Simulation summary

intermetallic TaNiAl2 [I-4m2], (100)-oriented surface, 5.7 Å thick film
functional: PW91
calculated energy gap: 0.0 eV

fluorite calcium fluoride
functional: HSE06@PBE
calculated energy gap: 9.5 eV
experiment: band gap 12.6 eV

Ge2BiSb3Te8 [Pm], two-dimensional (2D) nanosheet, 1 ML
functional: DFT-LDA
remark: doubtful: it includes the strain energy of another functional's geometry
heat of formation: -0.1 eV atom⁻¹

Cd3ZnTe4 [P-43m], As substituting for Te, 1 in 16
functional: DFT (PBE)
a: 6.453 Å
average distance from the impurity site to the 4 nearest atoms: 2.574 Å
ΔV_atom/V_atom: -1.544 %

scandium gallium oxide (ScGaO3) [C2/m]
functional: DFT (PBE)
bulk elastic modulus: 143 GPa

MgO [Fm-3m], (110) surface, 6.0 Å film
functional: HSE06@PBE
calculated energy gap: 3.6 eV
experiment: bulk MgO (Fm-3m): band gap 7.8 eV

rock-salt ScSb [Fm-3m], (001) surface, 8.8 Å film
functional: DFT (PBEsol)
electronic DOS in a window of about ±0.2 eV centered on the Fermi energy: 0.200 states/eV per atom

intermetallic CaMg [Cmmm]
functional: PBE+D3
remark: doubtful: it includes the strain energy of another functional's geometry
heat of formation: -0.1 eV atom⁻¹

In4Ga2Se3S3 [Cm]
functional: r²SCAN+D3(BJ)
m_h* (harmonic average over directions): 0.395 m_0

Ge3Si7 [P1], neutral point defect H_i, Ge-rich case, periodic cell with 30 atoms
functional: DFT (PBE)
energy of formation: 1.5 eV

lanthanum gallium aluminum oxide (La2GaAlO6) [R-3], (11-20)-oriented surface, 8.1 Å thick film
functional: PBE+D3(BJ)
electron affinity: 2.9 eV

InSn2 [P21], (100) surface, 8.9 Å film
functional: DFT (PBEsol)
electronic DOS in a window of about ±0.2 eV centered on the Fermi energy: 0.410 states/eV per atom

InGa2P2As [P3m1], point defect S_P (next to 4 Ga), 1 out of 8
functional: DFT-LDA
remark: doubtful
M_tot per cell: 0.002 Bohr magnetons
largest local spin magnetic moment μ_spin: 0.000 Bohr magnetons

magnesium mercury telluride (MgHgTe2) [R3m], neutral point defect V_Te (next to 1 Hg and 3 Mg), relative to the pure elements, supercell of 28 atoms
functional: DFT (r2SCAN)
energy of formation: 2.3 eV

zirconium iron germanide (ZrFe6Ge6) [P6/mmm]
functional: TPSS
electronic DOS in a window of about ±0.4 eV centered on the Fermi energy: 0.819 states/eV per atom
spin polarization P close to the Fermi level: -18.52 %
largest local spin magnetic moment μ_spin: 1.806 Bohr magnetons
experiment: ordered moment 1.96 μB (for Fe, 2 K, powder neutron diffraction)

In2GaAlO6 [R3], neutral In-on-Al antisite, 40-atom cell, from the pure elements
functional: DFT-LDA
remark: doubtful: it includes the strain energy of another functional's geometry
energy of formation: 3.6 eV

magnesium cadmium zinc oxide (Mg2CdZnO4) [P4/mmm]
functional: DFT (PBEsol)
calculated electronic gap between occupied and empty levels: 0.097 eV

rutile tin dioxide, neutral point defect F_i, calculated in a cell of 24 atoms
functional: HSE03
calculated width of the largest electronic gap close to E_F: 1.596 eV
calculated electronic gap between occupied and empty levels: 1.596 eV
M_tot per cell: 1 Bohr magnetons
largest local spin magnetic moment μ_spin: 0.378 Bohr magnetons
experiment: SnO2 (P42/mnm): band gap 3.7 eV (n-type)

InGa3Al2As4N2 [Cm]
functional: LAK
electronic DOS in a window of about ±0.4 eV centered on the Fermi energy: 0.030 states/eV per atom

hcp cadmium, (10-10)-oriented surface, 12.7 Å thick film
functional: DFT (PBEsol)
work function: 4.1 eV
experiment: Cd (P63/mmc): work function 4.1 eV (value at 0 K)

Mg2Cd2ZnS3Se2 [P1]
functional: DFT (PBEsol)
m_h* (harmonic average over directions): 0.697 m_0
energy relative to the composition-weighted average of Cd4ZnS3Se2 and Mg4ZnS3Se2 in their Imm2 forms: -0.371 meV/atom

intermetallic FeCoNi [I4mm], (100)-oriented surface, 4.9 Å thick film
functional: DFT-LDA
work function: 4.3 eV

MnNiSeTe [P3m1], (11-20) surface, 5.8 Å film
functional: DFT (PBE)
work function: 4.9 eV

hafnium tungsten titanium carbide (Hf2WTi2C5) [R3m]
functional: revPBE
heat of formation: -0.7 eV atom⁻¹

IrTe2 (iridium ditelluride) [C2/m], (010)-oriented surface, 8.0 Å thick film
functional: RPBE
electronic DOS in a window of about ±0.2 eV centered on the Fermi energy: 0.466 states/eV per atom

Mg2GeSiO6 [R3], neutral point defect V_Ge, calculated in a cell of 40 atoms
functional: DFT (PBE)
M_tot per cell: 4 Bohr magnetons
largest local spin magnetic moment μ_spin: 0.458 Bohr magnetons

R8 silicon [R-3], (11-20)-oriented surface, H-capped slab of thickness 7.1 Å
functional: LAK
IP: 5.1 eV

β-silicon nitride, (0001)-oriented surface, 4.4 Å thick film
functional: DFT (PBEsol)
electron affinity: 4.6 eV
experiment: Si3N4 (amorphous): electron affinity 2 eV

scandium silver oxide (ScAgO2) [P63/mmc], neutral point defect Ag_Sc, calculated in a cell of 32 atoms
functional: DFT (r2SCAN)
calculated width of the largest electronic gap close to E_F: 1.406 eV
calculated electronic gap between occupied and empty levels: 0.303 eV
experiment: undoped ScAgO2 (R-3m): optical gap 3.8 eV (powder, diffuse reflectance)

Ni (nickel), (0001) slab, t ≈ 8 Å, outermost Ni atoms replaced with Fe
functional: DFT (PBE)
work function: 5.3 eV

intermetallic TaRe [Cmmm], point defect Ag_Re, 1 out of 16
functional: DFT (PBE)
substitution energy E_sub: 1.8 eV

titanium nickel silicide (TiNiSi2) [Pmmm], substitutional vanadium impurity at the Ti site, 1 out of 8
functional: PET-OMAD-S (machine-learned potential)
substitution energy E_sub: 0.6 eV